First-principles data

Formula	Symmetry	System	Theory	Remark	Result	experimental value
VSiC2	R3m, no. 160	Fe-for-vanadium substitution (Fe_V), substituted fraction x = 1/7	r²SCAN	-	electronic density of states near the Fermi level (within about 0.4 eV) 0.365 states/eV per atom; spin polarisation in the vicinity of the Fermi level -24.54 %; total magnetic moment per cell 1.856 μ_B; largest local magnetic moment (spin contribution) 2.798 μ_B	-
Ta2O5	Cmmm	(010) surface, 13.0 Å film	GGA-PBEsol	-	surface energy γ 0.75 J/m2	-
BiAlS3	P3m1, no. 156	atomically thin sheet, 2 layers thick	PBE+D3(BJ)	-	cleavage energy 0.39 J/m2	-
alpha-tin monosulfide	Pnma, no. 62	(010)-oriented surface, t_film = 8.1 Å	r²SCAN	-	ionization potential 5.29 eV	SnS (Pnma): ionisation energy 4.71 eV (single crystal, 300 K, XPS)
GaAlNP	Pmm2, no. 25	neutral antisite P on the N sublattice (PN), biaxial ε_∥ = -0.5% on (001) ≡ {001}_tet, 32 atoms/cell, μ_i from the pure elements	GGA-PBE	-	defect formation energy 0.21 eV	-
TiTaC	Imma, no. 74	(110)-oriented surface, t_film = 8.7 Å	GGA-PBEsol	-	electronic density of states near the Fermi level (within about 0.2 eV) 0.642 states/eV per atom	-
Al6SbP2As3	P31m, no. 157	-	PET-MAD-S 1.6 (machine-learned potential)	-	enthalpy of formation -0.57 eV atom⁻¹	-
wurtzite boron nitride	-	(11-20)-oriented surface, t_film = 3.8 Å	GGA-PBE	-	surface energy γ 2.46 J/m2	-
Sr4Al3GaGe4	P-6m2, no. 187	-	SevenNet-l3i5 (machine-learned potential)	-	Hill-averaged shear modulus G_H 22.82 GPa; E_VRH 58.08 GPa; c11 92.35 GPa; c12 40.21 GPa; c13 22.92 GPa; c33 50.79 GPa	-
NbVO5	Cm, no. 8	-	SevenNet-l3i5 (machine-learned potential)	-	average volume per atom 13.8 Å^3/atom	-
MgZnSi2O6	R3, no. 146	-	GGA-PBE	-	enthalpy of formation -2.43 eV atom⁻¹	-
KYAl8	C2/m, no. 12	(010)-oriented surface, t_film = 8.6 Å	GGA-PBE	-	electron work function 3.81 eV	-
rutile tin dioxide	P42/mnm, no. 136	(100)-oriented surface, t_film = 9.7 Å	r²SCAN	-	surface energy γ 1.48 J/m2	-
TiCrN2	P4/mmm, no. 123	(110)-oriented surface, t_film = 8.4 Å	r²SCAN	-	net magnetization 0.73 μB per atom	-
Hf3ZrO8	Pmm2	neutral H interstitial, 24-atom cell, from the pure elements	SevenNet-l3i5 (machine-learned potential)	-	defect formation energy 1.96 eV	-
In3PAsSb	Cm, no. 8	(010)-oriented surface, t_film = 8.7 Å	GGA-PBEsol	-	surface energy γ 0.51 J/m2	-
LiNbO3-type lithium tantalate	-	(11-20)-oriented surface, t_film = 10.3 Å	DFT-LDA	doubtful: it includes the strain energy of another functional's geometry	surface energy γ 1.67 J/m2	-
TaAsP	C2/m, no. 12	-	GGA-PBEsol	-	average volume per atom 16.7 Å^3/atom	-
Pb2CGe	R3m, no. 160	-	PET-OMat-S (machine-learned potential)	-	c44 18.87 GPa	-
TaNb2N3	R32, no. 155	(10-10)-oriented surface, t_film = 5.9 Å	GGA-PBE	-	electron work function 4.09 eV	-
Ge2SSe	Pmc21	sheet, 4 layers	HSE06@PBE	-	calculated min. direct gap 1.551 eV	bulk Ge2SSe (alloy, Pnma): smallest direct gap 1.38 eV (polarised absorption and photoreflectance)
beta-hafnium nitride iodide	-	atomically thin sheet, 1-layer	HSE03	-	ionization potential 5.42 eV	-
Nb2MnCoSb2	R3m, no. 160	neutral antisite Mn on the Co sublattice (MnCo), 24-atom cell, μ_i = μ_i(pure element)	PET-OMat-S (machine-learned potential)	-	defect formation energy 0.43 eV	-
ordered GeS0.5Se1.5	C2, no. 5	Ga-for-Ge substitution (GaGe) (next to 2 S and 2 Se), substituted fraction x = 1/12	GGA-PBEsol	-	unit cell dimension a 7.972 Å; cell length b 9.655 Å; lattice constant c 7.944 Å; doped-site bond distance d_avg, averaged over the 4 nearest neighbours 2.364 Å; atomic volume change ΔΩ/Ω_0 -1.971 %	-
3R-molybdenum diselenide	-	atomically thin sheet, 1-layer	r²SCAN+rVV10	-	electron affinity 3.87 eV	-
Bi2Sb2SeTe5	C2/m, no. 12	atomically thin sheet, 1-layer	HSE	-	electron affinity 4.25 eV	-
InGa5N6	Cm	neutral N vacancy (site 1 of 6), 36-atom cell	PBEsol+D3(BJ)	doubtful	total magnetic moment per cell 0.333 μ_B; largest local magnetic moment (spin contribution) 0.067 μ_B	-
Bi2Te2Se	R-3m, no. 166	atomically thin sheet, 2 layers thick	PBE+D4	-	ionization potential 5.06 eV	-
LaIr3B2	P6/mmm	-	LAK	-	electronic density of states near the Fermi level (within about 0.4 eV) 0.331 states/eV per atom	-
GeSi2N4	Cc	In substituting for Ge, 1 in 4	SevenNet-0+D3(BJ) (machine-learned potential)	-	energy of substitution 2.57 eV	-
HfNbCN	P-6m2, no. 187	(11-20)-oriented surface, t_film = 5.6 Å	GGA-PBEsol	-	average nearest-neighbor distance 2.100 Å; film thickness measured between the outermost atomic centers 3.966 Å; shortest interatomic distance 2.086 Å	-
TiMo3S4Se4	Pmm2, no. 25	-	GFN1-xTB (tight binding)	doubtful: the cell isn't fully relaxed	electronic density of states near the Fermi level (within about 0.4 eV) 0.362 states/eV per atom	-